HgZn2Sn [F-43m] / r2SCAN+D3(BJ) / mean magnitude of the group velocity on the Fermi surface 11.86 10⁵ m/s
In2GaAlS6 [P-6m2] / SevenNet-0 (machine-learned potential) / frequency of the lowest Γ-point optical mode (negative values denote imaginary frequencies) -66.16 cm-1
Cu2FeSnS4 [Fmm2], applied [010]–[100] shear of +3.38% / DFT-r2SCAN / total magnetic moment per atom 0.00 μB/atom
CsTiBr3 [P63/mmc], +2% biaxial strain in the (0001) plane / PW91 (remark: doubtful: the k-mesh, or the interpolation on it, may be too coarse) / total magnetic moment per atom 0.28 μB/atom
TiNiGe half-Heusler / DFT-PBE / hole effective mass (harmonic mean over directions) 0.872 m_0 / VRH shear modulus G 83.12 GPa / Young's modulus E in the Hill approximation 209.4 GPa / elastic modulus C11 238.7 GPa / elastic modulus C12 98.41 GPa
Cd4SSe2Te [P3m1], +1% (0001) biaxial strain / Stillinger-Weber (force field) / frequency of the lowest Γ-point optical mode (negative values denote imaginary frequencies) 46.10 cm-1
BiSb3Te6, 2D sheet / DFT-r2SCAN / calculated smallest valence-to-conduction band gap at the same k-point 1.089 eV
MoAg [Cmmm], -1.2% strain applied along the [100] axis / DFT (LDA) / electronic density of states near the Fermi level (within about 0.2 eV) 0.653 states/eV per atom / mean magnitude of the group velocity on the Fermi surface 5.864 10⁵ m/s
NaLiCo2O4 [P2/m] / MACE-MPA-0 (machine-learned potential) / VRH shear modulus G 63.17 GPa / Young's modulus E in the Hill approximation 157.9 GPa / VRH Poisson's ratio 0.250 / polycrystalline longitudinal elastic wave velocity vl 6.307 km/s / transverse acoustic velocity vT in polycrystalline form 3.640 km/s / θD from elastic constants 573.8 K
Ti4S5SeTe2 [P3m1], at 2 GPa / DFT-r2SCAN / calculated electronic band gap 0.00 eV
Ta5MoN6 [P-31m] / SevenNet-l3i5 (machine-learned potential) / elastic modulus C44 132.0 GPa
LaInSb [I4_1md], at 2 GPa / SevenNet-l3i5 (machine-learned potential) / cell volume per atom 30.1 Å3/atom
AuZr2 [I4/mmm] / revTPSS / cell volume per atom 20.7 Å3/atom [lab value: volume 20.52 Å³/atom (diffraction)]
W2Se3S, sheet, +2% biaxial strain in its plane / DFT-PBE (remark: without LO-TO splitting) / highest phonon wavenumber at q = 0 (without LO–TO splitting) 374 cm-1
WPI [P-6m2], at 2 GPa / PBE+D3(BJ) / cell volume per atom 19.1 Å3/atom
TiCuAl2 [Imm2], +1.5% uniaxial strain along [010] / DFT-PBEsol / cell volume per atom 14.8 Å3/atom
CdSnSi2O7 [C2] / r2SCAN+rVV10 / effective mass of electrons 0.37 m_0
Al2PSb [P3m1] / HSEsol / calculated smallest valence-to-conduction band gap at the same k-point 0.912 eV
SnTeO5 [Amm2] / DFT-PBEsol (remark: doubtful) / electronic density of states near the Fermi level (within about 0.2 eV) 0.130 states/eV per atom
Pb3HfTi2O9 [Cm] / DFT (LDA) / frequency of the lowest Γ-point optical mode (negative values denote imaginary frequencies) 33.92 cm-1
MgPb [P4/mmm], +2.4% biaxial strain in the (001) plane / DFT-PBE / cell volume per atom 26.5 Å3/atom
Mn2OS [R-3m], (10-10)-layered antiferromagnetic order / LDA (VWN) / calculated electronic band gap 0.00 eV
ScInN2 [P-4m2] / PET-OMat-S+D3(BJ) (machine-learned potential) / compression modulus 132 GPa
SbNbO4 [Pnna] / DFT-PBEsol / structural energy difference relative to the P21/c form -30.83 meV per atom
B2NP [Amm2] / r2SCAN+D3(BJ) / cell volume per atom 12.5 Å3/atom
Rb2TaNbO6 [P4/mmm], +1.8% shear strain between [110] and [001] / HSE06@PBE / calculated smallest valence-to-conduction band gap at the same k-point 3.658 eV
Ta2NbC3 [Amm2], keeping the Ta2NbN3 lattice / DFT-PBEsol / electronic density of states near the Fermi level (within about 0.2 eV) 0.711 states/eV per atom
Pd3Co [C2/c] / DFT-r2SCAN / cell volume per atom 14.3 Å3/atom
La2NiTi3O10 [I-4m2] / DFT-PBEsol / length of lattice vector a 3.786 angstrom / c lattice constant 25.81 angstrom / calculated density 5.745 g cm⁻³ / nearest-neighbor distance averaged over all atoms 1.972 angstrom
In2Ga6Te3Se5 [P3m1], applied [1-100]–[0001] shear of +3.6% / r2SCAN+D3(BJ) / nearest-neighbor distance averaged over all atoms 2.531 angstrom / distance from indium to the closest atom in its first coordination shell 2.625 angstrom / maximum first-shell In–neighbour separation r_max 2.780 angstrom
CoNiCuSn [P2_1/m], -0.75% strain applied along the [001] axis / DFT-PBE / electronic density of states near the Fermi level (within about 0.2 eV) 0.969 states/eV per atom / spin polarization P close to the Fermi level -49.29 % / largest local magnetic moment (spin contribution) 1.212 μB / E_strained − E_unstrained 0.350 meV per atom / uniaxial stress (tension positive) -1.081 GPa
WMoCu5Ir [Amm2] / DFT (LDA) / electronic density of states near the Fermi level (within about 0.2 eV) 0.641 states/eV per atom